At the r2SCAN+rVV10 level, a nanosheet of ZrSnS4 [P2/m] (layer number N = 1) shows an ionisation energy of 6.93 eV.

At the PBE level, a nanosheet of PtSSe (remark: doubtful) shows an ionisation energy of 6.13 eV.

At the PBEsol level, the PbCdSeTe(11-20) surface [R3m] (8.5 Å thick layer) shows an ionisation energy of 4.80 eV.

At the PBE level, the (11-20) surface of In2PAs [P3m1] (6.3 Å film) shows an ionisation energy of 5.25 eV.

According to PBE, the (11-20) surface of ZnGeN2 [R3m] (4.8 Å film) has an ionisation energy of 5.61 eV.

At the vdW-DF2 level, the MgSnN2(11-20) surface [P3m1] (8.6 Å thick layer) shows an ionisation energy of 5.25 eV.

According to HSE06@PBE, a nanosheet of ordered As2S1.5Se1.5 [Cm] (layer number N = 1) has an ionisation energy of 5.62 eV.

According to PBEsol, the ordered Sn0.25Si0.75(100) surface [C2/m] (13.2 Å thick hydrogen-passivated film) has an ionisation energy of 4.64 eV.

According to optB86b-vdW, a nanosheet of NbOI2 [C2] (layer number N = 1) has an ionisation energy of 5.40 eV.

At the LDA level, the B2NP(11-20) surface [R3m] (7.2 Å thick layer) shows an ionisation energy of 5.27 eV.

According to LDA, a nanosheet of WS2 [P6_3/mmc] (number of layers: 3) has an ionisation energy of 5.37 eV. Experiment gives WS2 (R3m) an ionisation energy of 5.74 eV (film, 1 layer).

At the HSE06@PBE level, the ordered Mg0.5Zn0.5Se(11-20) surface [R3m] (6.1 Å thick layer) shows an ionisation energy of 6.43 eV.

At the PBEsol level, the YNbO4(001) surface [P2/c] (10.5 Å thick layer) shows an ionisation energy of 7.22 eV.

According to HSE06@PBE, the ordered Ga0.5Al0.5Sb(11-20) surface [R3m] (13.2 Å thick layer) has an ionisation energy of 4.93 eV.

According to PBEsol, the ordered Ga0.2Al0.8Sb(100) surface [Imm2] (4.4 Å thick layer) has an ionisation energy of 5.09 eV.

According to PBE, the RbLuSe2(11-20) surface [R-3m] (8.3 Å thick layer) has an ionisation energy of 4.44 eV.

At the PBE level, the LuTaO4(001) surface [P2/c] (5.2 Å thick layer) shows an ionisation energy of 6.73 eV.

According to PBEsol, the (0001) surface of alpha-quartz SiO2 [P3221] (16.4 Å film) has an ionisation energy of 8.36 eV. In the lab, SiO2 (amorphous) shows an ionisation energy of 9.4 eV.

According to PBE+D3(BJ), the chalcopyrite-type LiPN2(110) surface (6.4 Å thick layer) has an ionisation energy of 5.93 eV.

At the PBE0@PBE level, the Cs2GeF6(110) surface [Fm-3m] (9.7 Å thick layer) shows an ionisation energy of 10.31 eV.

At the PBE level, the (11-20) surface of CdSnSb2 [R3m] (9.3 Å film) shows an ionisation energy of 4.51 eV.

At the optB88-vdW level, the Ta3N5(001) surface [Cmcm] (5.1 Å thick layer) shows an ionisation energy of 5.26 eV. When Ta3N5 (orthorhombic, Cmcm) is measured, the ionisation energy is 6.2 eV (nanostructure, UPS).

At the PBE+D3(BJ) level, a sheet of LaYO2I2 [Imma] (1 layer) shows an ionisation energy of 6.34 eV.

According to PBE0@PBE, the (110) surface of zinc-blende GaP [F-43m] (7.8 Å film) has an ionisation energy of 6.16 eV. In the lab, it shows an ionisation energy of 6.01 eV ((110) face).

According to HSE06@PBE, arsenic on the sulfur site in a sheet of GaS (1 out of 18) has an ionisation energy of 6.32 eV.

At the HSE06@PBE level, the PbCl2-type CaF2(010) surface (5.5 Å thick layer) shows an ionisation energy of 10.34 eV. In the lab, CaF2 (Fm-3m) shows an ionisation energy of 11.96 eV (printed as work function, Fermi energy plus half the gap).

According to optB88-vdW, the chalcopyrite ZnSnAs2(110) surface [I-42d] (10.3 Å thick layer) has an ionisation energy of 4.88 eV.

At the LDA level, a nanosheet of ordered Bi2Se1.5Te1.5 [P2/m] (number of layers: 2) shows an ionisation energy of 5.54 eV.

According to HSE06@PBE, the ordered Ge0.75Si0.25(100) surface [C2/m] (19.5 Å thick hydrogen-passivated film) has an ionisation energy of 4.67 eV.

At the PBEsol level, the In3AsSb2(010) surface [Imm2] (20.3 Å thick layer) shows an ionisation energy of 4.57 eV.

According to r2SCAN+rVV10, the SnGeSSe(11-20) surface [R3m] (4.0 Å thick layer) has an ionisation energy of 5.04 eV.

At the PW91 level, the anatase-type ZrO2(110) surface [I4_1/amd] (5.7 Å thick layer) shows an ionisation energy of 6.76 eV.